Computed values

## V2MnRu2Ir in #139
hybrid DFT (HSE06) results
remark: not the ground state
calculated energy gap: 0.00 eV

## NbW4Mo in #156
PET-OMat-S (machine-learned potential) results
formation enthalpy: -0.04 eV atom⁻¹

## SrCO3 in #160, -1% uniaxial deformation along [1-100]
DFT (r2SCAN) results
mean atomic volume: 12.8 Å3/atom
experimental value: unstrained SrCO3 (Pnma): volume = 12.76 Å³/atom (diffraction)

## Rh2CdPb3 in #69
hybrid DFT (HSE06) results
bulk modulus: 83 GPa

## Na2PbHgCl6 in #146
DFT (PBEsol) results
mean high-frequency relative permittivity: 3.888
long-wavelength refractive index n∞ averaged over polarisation directions: 1.972

## NiCu2 in #139
DFT (PBEsol) results
electronic DOS in a window of about ±0.2 eV centered on the Fermi energy: 0.663 states/eV per atom
average Fermi velocity: 4.471 10⁵ m/s

## Ta2Co in #140, +2% biaxial strain parallel to (110)
DFT (r2SCAN) results
calculated energy gap: 0.00 eV
experimental value: unstrained Ta2Co (C16, I4/mcm): band gap = 0 eV (a metal, no gap)

## KBiSe2 in R3m
DFT (LDA) results
formation enthalpy: -0.79 eV atom⁻¹

## zinc-blende GaN in F-43m, +3% uniaxial strain along [111]
DFT (LDA) results
mean atomic volume: 11.4 Å3/atom
experimental value: unstrained GaN (P63mc): volume = 11.52 Å³/atom (diffraction)

## ordered Mg0.25Zn0.75S0.5Se0.5 in #160, +1% uniaxial deformation along [0001]
MACE-MPA-0 (machine-learned potential) results
mean atomic volume: 22.9 Å3/atom

## LaLu2F3At6 in Cm
r2SCAN+D3(BJ) results
remark: without LO-TO splitting
highest optical phonon frequency at Γ: 277 cm⁻¹

## ilmenite-type LiNbO3, +1% biaxial strain parallel to (0001)
r2SCAN+D3(BJ)-ATM results
mean atomic volume: 11.2 Å3/atom
experimental value: unstrained LiNbO3 (R-3): volume = 11.26 Å³/atom (diffraction)

## BaCaSnBi in #47
hybrid DFT (HSE06) results
bulk modulus: 34 GPa

## CaAu2In in #123
GAM results
remark: without LO-TO splitting
highest optical phonon frequency at Γ: 187 cm⁻¹

## Co3In2B2 in Cmmm
DFT (r2SCAN) results
electronic DOS in a window of about ±0.2 eV centered on the Fermi energy: 0.303 states/eV per atom
spin polarization near the Fermi level: -15.50 %
largest single-site spin moment (m_max): 1.205 μB

## Ca2Au3 in #164
DFT (PBEsol) results
formation enthalpy: -0.56 eV atom⁻¹

## Ni2InSb in #187
DFT (PBEsol) results
mean atomic volume: 16.8 Å3/atom

## Rh2Sb in #225
hybrid DFT (HSE06) results
mean atomic volume: 17.6 Å3/atom
experimental value: Rh2Sb (Pnma): volume = 15.89 Å³/atom (diffraction)

## AgInTe2O8 in #12, +3% (001) biaxial strain, out-of-plane dimension fixed
PET-MAD-S 1.6 (machine-learned potential) results
remark: doubtful: it relaxed to a cell whose proportions differ from the given one's by over 8%
lowest zone-centre optic mode frequency (negative when imaginary): 49.65 cm⁻¹

## Sn2SiGe4C in #8
DFT (PBEsol) results
mean atomic volume: 21.7 Å3/atom

## FePdRhGe in F-43m
hybrid DFT (HSE06) results
remark: doubtful: the run may have ended in a false, metastable or unconverged electronic or spin state
lowest zone-centre optic mode frequency (negative when imaginary): -290.5 cm⁻¹

## VAl2 in P6/mmm
DFT (r2SCAN) results
remark: without LO-TO splitting
highest optical phonon frequency at Γ: 414 cm⁻¹

## cubic perovskite CsCaBr3 in #221, +1% uniaxial deformation along [001]
DFT (PBEsol) results
mean atomic volume: 36.2 Å3/atom

## Zr4IrCu in Cmmm
HISS results
remark: without LO-TO splitting
highest optical phonon frequency at Γ: 235 cm⁻¹